DFT results

Gd5Se2O10Br3 (C2/m), Sb_Se defect, 1 of 4 replaced
functional: HSE06
calculated widest gap near the Fermi level: 3.361 eV
calculated gap between filled and empty levels: 1.140 eV
net spin moment of the cell: 71 μB
largest spin moment on one atom: 6.850 μB

FePO4 (C2)
functional: PBEsol
calculated widest gap near the Fermi level: 1.642 eV
calculated gap between filled and empty levels: 1.642 eV

Al3PSb2 (P3m1), V_Sb× defect (site 2 of 4), calculated in a cell of 36 atoms
functional: HSE06
remark: doubtful
calculated widest gap near the Fermi level: 0.364 eV
calculated gap between filled and empty levels: 0.000 eV

InGaS3 (P61), Cl substituting for S (site 2 of 3), 1 in 18
functional: HSE06
calculated widest gap near the Fermi level: 1.764 eV
calculated gap between filled and empty levels: 0.533 eV
net spin moment of the cell: 1 μB
largest spin moment on one atom: 0.295 μB
experimental value: undoped InGaS3 (P61): band gap 2.73 eV (imaging spectroscopic ellipsometry)